β-Zr2N2S, [1-100], [11-20] shear strain component = +0.75% by r2SCAN → lowest optical phonon frequency at Γ (imaginary shown as negative) 70.36 cm-1, mean high-frequency relative permittivity 8.585, zero-frequency electronic refractive index (directional average) 2.930
tetragonal perovskite barium titanium oxide by AM05 → mean atomic volume 12.8 Å³/atom [experiment: volume = 12.81 Å³/atom (298 K, diffraction)]
AlInN2 (Cm), (001) biaxial strain, ε = +0.75% by vdW-DF2 → electron band mass 0.19 m_e
ZrTiS4 (P-3m1), (0001) biaxial strain, ε = -2.4% by LDA → lowest optical phonon frequency at Γ (imaginary shown as negative) 45.41 cm-1
TaW2Mo2C5 (P3m1), [0001], [1-100] shear strain component = +4.5% by PBEsol → DOS within ~0.4 eV of E_F 0.292 states/eV per atom, elastic strain energy 16.48 meV per atom, stress in shear 11.10 GPa
BaSnGe3O9 (P-6c2), at 4 GPa by HSE06@PBE → theoretical direct band gap 5.161 eV
SnSiC2 (P63mc) by r2SCAN → mean atomic volume 13.2 Å³/atom
InMnZrF7 (Cmcm) by PBE+U → maximum local spin moment 4.690 μ_B